Computed values

When ordered Sn0.25Si0.25Ge0.5 [No. 38] is calculated with DFT (r2SCAN), the formation enthalpy is 0.1 eV per atom.
We ran r2SCAN+rVV10 on α-krypton difluoride [No. 139] (pressure: 4 GPa) and found that its computed lowest direct bandgap is 3.364 eV.
When YLuO3 [No. 62] is calculated with hybrid DFT (HSE06), the computed bandgap is 6.1 eV.
We ran DFT (PBEsol) on CaPdBN [No. 129] (+3% (110) biaxial strain) and found that its volume is 14 Å3/atom.
We ran rVV10 on CsCl-type uranium antimonide and found that its magnetic moment per atom is 1.5 μB/atom.
We ran hybrid DFT (HSE06) on TlNbO4 [P2/c] and found that its volume is 13 Å3/atom.
When Nb2In [I4/mmm] is calculated with hybrid DFT (HSE06), the lowest Γ-point phonon frequency excluding acoustic modes (imaginary reported as negative) is 152.2 cm^-1.
We ran GW (G0W0 from r2SCAN) on Pb2ZnSnS4 [R-3m] (on the lattice of Pb2CdSnS4) and found that its computed bandgap is 0.6 eV.
When Ti5Ir3Ga2 [No. 156] (keeping the Ti5Cu3Ga2 lattice) is calculated with hybrid DFT (HSE06), the computed bandgap is 0.0 eV.
We ran HSE06@PBE on LaZrNO2 [No. 74] and found that its computed lowest direct bandgap is 3.172 eV. When LaZrNO2 (Pnma) is measured, the band gap is 2.8 eV.
We ran HSE06+D3(BJ) on VSnSe2Te2 [No. 10] (remark: not the ground state; doubtful) and found that its volume is 25 Å3/atom.
When Sr3Sc2O7 [I4/mmm] (+1.5% biaxial strain in the (001) plane) is calculated with MACE-MPA-0 (machine-learned potential), the strain energy per atom is 4.508 meV atom⁻¹ and the average in-plane normal stress (+ tensile, − compressive) is 3.156 GPa.
We ran PET-OMAD-S (machine-learned potential) on LuCu2Si [No. 63] and found that its formation enthalpy is -0.5 eV per atom.
We ran DFT (r2SCAN) on L1₁-ordered PtCu (-1.5% uniaxial deformation along [11-20], cell otherwise fixed) and found that its mean nearest-neighbor separation is 2.639 Å, its shortest center-to-vertex distance in the Cu coordination polyhedron is 2.639 Å and its maximum distance from Cu to its first-shell neighbors is 2.707 Å.
When HfTi2Se6 [No. 163] is calculated with HSE06+D3(BJ) (remark: doubtful: it includes the strain energy of another functional's geometry), the configurational energy relative to the ordered P-31m structure containing 67% unlike pairs is -0.673 meV atom⁻¹.
When LiP3O8 [C2/m] is calculated with SCAN+rVV10 (remark: doubtful: it relaxed to a cell whose proportions differ from the given one's by over 8%), the median optical excitation energy is 13.74 eV.
When Ce2Ir3PdSi4 [No. 115] (pressure: 2.5 GPa) is calculated with DFT (PBEsol), the spin polarization near the Fermi level is 7.91 % and the largest atomic spin magnetic moment is 0.240 μB.
When Tl4MnPbF12 [No. 166] (pressure: 6 GPa) is calculated with vdW-DF-cx, the magnetic moment per atom is 0.2 μB/atom.
We ran r2SCAN+rVV10 on titanium dichloride [No. 42] (+1% (010) biaxial strain, out-of-plane dimension fixed) (remark: doubtful) and found that its reciprocal of the direction-averaged inverse hole effective mass is 1.328 m0.
We ran PET-MAD-S 1.6 (machine-learned potential) on Ir7Zn [Fm-3m] and found that its volume is 14 Å3/atom.
When NbVN2 [P-6m2] is calculated with DFT (r2SCAN), the near-Fermi-level density of states (DOS, window half-width ≈ 0.4 eV) is 0.184 states/eV per atom and the energy difference ΔE with respect to the Imm2 ordered configuration is 22.02 meV atom⁻¹.
We ran rev-vdW-DF2 on Ti4NbN4 [No. 87] and found that its formation enthalpy is -1.8 eV per atom.
When ordered In0.2Al0.8P0.4As0.6 [No. 119] is calculated with optB86b-vdW (remark: doubtful), the m_e* is 0.24 m0.
When BiAs2PSe2Te4 [No. 6] is calculated with rev-vdW-DF2 (remark: doubtful: the gap is so narrow that the bands may be crossed or inverted), the computed bandgap is 0.1 eV.
We ran DFT (r2SCAN) on La4CoBiSb [No. 38] (-1.5% [100] uniaxial strain) and found that its a-axis length is 4.764 Å, its cell length b is 5.218 Å, its unit-cell edge length c is 16.96 Å, its mass density is 7.445 g/cm3, its mean nearest-neighbor separation is 2.897 Å and its shortest center-to-vertex distance in the La coordination polyhedron is 2.382 Å.
When HfZr4N4 [I4/m] is calculated with PET-OMat-S (machine-learned potential), the c44 is 109.5 GPa, the ν_VRH is 0.251, the v_L (polycrystal) is 6.681 km s⁻¹, the aggregate shear-wave velocity V_S is 3.850 km s⁻¹ and the θ_D from elastic constants is 535.7 K.
When B2 NiTi (pressure: 8 GPa) is calculated with TPSS, the R at 589 nm is 32.06 %, the refractive index n (λ = 589 nm) is 2.904, the extinction coefficient at 589 nm is 1.363, the refractive index n (λ = 193 nm) is 0.746 and the extinction coefficient at 193 nm is 2.110.
We ran hybrid DFT (HSE06) on Cs2AgSiBr5Cl [No. 107] (remark: doubtful: this method may have relaxed the cell to another structure than the given one) and found that its c33 is 9.63 GPa and its c44 is 7.62 GPa.
When neptunium nitride [No. 194] is calculated with DFT (PBEsol), the formation enthalpy is -0.7 eV per atom. As measured, NpN (Fm-3m) has a formation enthalpy of -305 kJ/mol, or -1.58 eV/atom (298.15 K, assessed value, from vaporisation data near 2000 K, vapour pressure measurements).
We ran optB88-vdW on Cs2PoI6 [Fm-3m] (+4.5% biaxial strain in the (110) plane, other dimensions held) and found that its computed bandgap is 1.2 eV.
We ran LAK on MnN2Se2 [No. 164] and found that its magnetic moment per atom is 0.6 μB/atom.
We ran HSE06+D3 on tetrachlorosilane [No. 217] (pressure: 0.5 GPa) and found that its m_e* is 0.62 m0.